{"compound": "Zn4P5I", "space_group": "I-4", "method": "DFT-HSE06", "calculated E_gap [eV]": 2.36}
{"compound": "InTeBr", "space_group": "P2_1/c", "method": "DFT-HSE06", "calculated direct band gap [eV]": 2.52}
{"compound": "NaSCN (sodium rhodanide)", "space_group": "Pnma", "method": "DFT-HSE06", "calculated E_gap [eV]": 5.34}
{"compound": "rock salt zirconium mononitride", "space_group": "Fm-3m", "method": "DFT-r2SCAN", "density [g/cm³]": 7.25, "atomisation energy per atom [eV atom⁻¹]": 7.18, "total DOS at the Fermi energy [per eV per atom]": 0.32, "lab value": "density = 7.09 g/cm³ (fcc), cohesive energy = 335 kcal/mol, or 7.26 eV per atom"}
{"compound": "Mg2NaKH3F3", "space_group": "R-3m", "method": "DFT-HSE06", "calculated direct band gap [eV]": 5.84}
{"compound": "glaserite-type tripotassium sodium diselenate", "space_group": "P-3m1", "method": "r2SCAN+rVV10", "ε(0)": 8.2}
{"compound": "YPtPb intermetallic", "space_group": "P-62m", "method": "DFT-r2SCAN", "mean atomic volume [Å³/atom]": 22.7}
{"compound": "Sr3MgNb2O9 (strontium magnesium niobate)", "space_group": "P-3m1", "method": "DFT-r2SCAN", "ΔH_f [eV atom⁻¹]": -3.21}
{"compound": "PbCaClF3", "space_group": "P4/nmm", "method": "DD-r2SCANH with spin-orbit coupling", "calculated E_gap [eV]": 5.84}
{"compound": "Ca2CN2F2", "space_group": "P-3m1", "method": "DFT-HSE06", "net magnetic moment μ [μB per atom]": 0.00}
{"compound": "LiYSe2", "space_group": "P3m1", "method": "DFT-HSE06", "calculated direct band gap [eV]": 1.92}
{"compound": "barium niobium oxide BaNb4O6", "space_group": "P4/mmm", "method": "r2SCAN+rVV10", "net magnetic moment μ [μB per atom]": 0.00}
{"compound": "δ-Al3Pd2", "method": "DFT-r2SCAN", "net magnetic moment μ [μB per atom]": 0.00}
{"compound": "zirconium cadmium nitride Zr3CdN", "space_group": "Pm-3m", "method": "DFT-PBEsol", "relative temperature coefficient of the electron-phonon resistivity, d(ln ρ)/dT, at 300 K [% per K]": 0.37}
{"compound": "Cs4PbO3", "space_group": "P21", "method": "r2SCAN+rVV10", "ΔH_f [eV atom⁻¹]": -1.36}
{"compound": "NaLaTi2O6", "space_group": "R3", "method": "DFT-HSE06", "calculated E_gap [eV]": 3.82}
{"compound": "half-Heusler lithium zinc arsenide", "method": "DFT-r2SCAN", "density [g/cm³]": 4.86, "energy relative to the most stable decomposition products [meV/atom]": 98, "atomisation energy per atom [eV atom⁻¹]": 2.50, "lab value": "density = 4.58 g/cm³ (zincblende)"}
{"compound": "LuBa2AsO6", "space_group": "Fm-3m", "method": "a calculation of effective masses (r2SCAN on HSE06's structure, without spin-orbit coupling)", "minimum eigenvalue of the hole effective-mass tensor [m0]": 2.64, "largest principal effective mass of holes [m0]": 2.64, "vertical energy spacing from the valence band edge to the next band below [eV]": 0.00, "closest approach in energy of the next band to the lowest conduction band in the vicinity of the CBM [eV]": 1.41, "minimum VB1–VB2 splitting over states near the VBM [eV]": 0.00, "splitting between the spin-up and spin-down conduction band minima [eV]": 0.00}
{"compound": "lanthanum iodide LaI5", "space_group": "P2_12_12", "method": "r2SCAN+rVV10", "net magnetic moment μ [μB per atom]": 0.00}
{"compound": "barium platinum germanide BaPtGe", "space_group": "P2_13", "method": "DFT-r2SCAN", "mean atomic volume [Å³/atom]": 26.1, "lab value": "volume = 25.59 Å³/atom (diffraction)"}
{"compound": "sodium holmium titanium oxide NaHoTi2O6", "space_group": "Pmn2_1", "method": "DFT-r2SCAN", "hydrostatic piezoelectric strain constant [pC/N]": 12.7, "lowest principal piezoelectric d coefficient (E ∥ polar axis) [pC/N]": -3.3, "maximum shear-mode piezoelectric charge coefficient [pC/N]": 120.1, "highest piezoelectric coupling k² for thickness-shear vibration [%]": 48.0}
{"compound": "TaHg2OF5", "space_group": "P-1", "method": "DFT-HSE06", "calculated E_gap [eV]": 4.30}
{"compound": "CaPt2Zn2", "space_group": "I4/mmm", "method": "DFT-r2SCAN", "density [g/cm³]": 10.02, "energy relative to the most stable decomposition products [meV/atom]": 47, "atomisation energy per atom [eV atom⁻¹]": 4.03, "total DOS at the Fermi energy [per eV per atom]": 0.34}
{"compound": "MoSb2O6", "space_group": "Fmm2", "method": "DFT-HSE06", "calculated E_gap [eV]": 3.00}
{"compound": "AlRhO3", "space_group": "P63/mmc", "system": "temperature: 300, grain: 20", "method": "Boltzmann equation in PET-MAD, on a structure that the potential relaxed and DFT didn't", "relative coherence contribution to the lattice thermal conductivity at 300 K (BTE, machine-learned potential) [%]": 0.0, "relative weight of the four-phonon channel in the scattering of phonons that carry heat, from MLIP-based Boltzmann transport at 300 K [%]": 3, "phonon mean-free-path at a normalised accumulated thermal conductivity of 0.5 at 300 K (Peierls–Boltzmann equation, ML interatomic potential) [nm]": 97.5, "direction-averaged κ_L for 20 nm grains at 300 K from the phonon BTE with an MLIP [W/(m K)]": 15.65}
{"compound": "K3Ag3Sb2", "space_group": "R-3m", "method": "r2SCAN+rVV10", "maximum Brillouin figure of merit n⁷p²/(ρv) [10⁻⁹ m² s/kg]": 3433, "pressure derivative of the average refractive index (dn/dP) [10⁻³ per GPa]": 67.54, "largest stress-optical coefficient [per TPa]": 43.99, "highest AO figure of merit for longitudinal acoustic waves [10⁻¹⁵ s³/kg]": 189.09}
{"compound": "CaZnAl3", "space_group": "I4mm", "method": "DFT-PBEsol", "Allen–Dynes logarithmic average frequency [meV]": 20.9, "electron–phonon coupling constant times mean square phonon energy [meV²]": 142}
{"compound": "Li2CuCoO4", "space_group": "P2/m", "system": "no spin", "method": "r2SCAN+U", "mean atomic volume [Å³/atom]": 8.4}
{"compound": "BAsO4 (boron arsenate)", "space_group": "P2/c", "method": "DFT-r2SCAN", "mean atomic volume [Å³/atom]": 10.5, "lab value": "BAsO4 (P3121): volume = 10.25 Å³/atom (diffraction)"}
{"compound": "α-magnesium sulphate", "method": "DFT-r2SCAN", "high-frequency dielectric constant": 2.52}
{"compound": "Al4CuSb3Te2", "space_group": "I-4m2", "method": "DFT-r2SCAN", "calculated E_gap [eV]": 1.13}
{"compound": "CsHIF7", "space_group": "P-1", "method": "DFT-r2SCAN", "net magnetic moment μ [μB per atom]": 0.00}